NaBiS2 (C2/c, monoclinic); r2SCANh; calculated electronic band gap 1.51 eV; vs lab value: NaBiS2 (alloy, Fm-3m): band gap = 1.4 eV (nanostructure, optical absorption)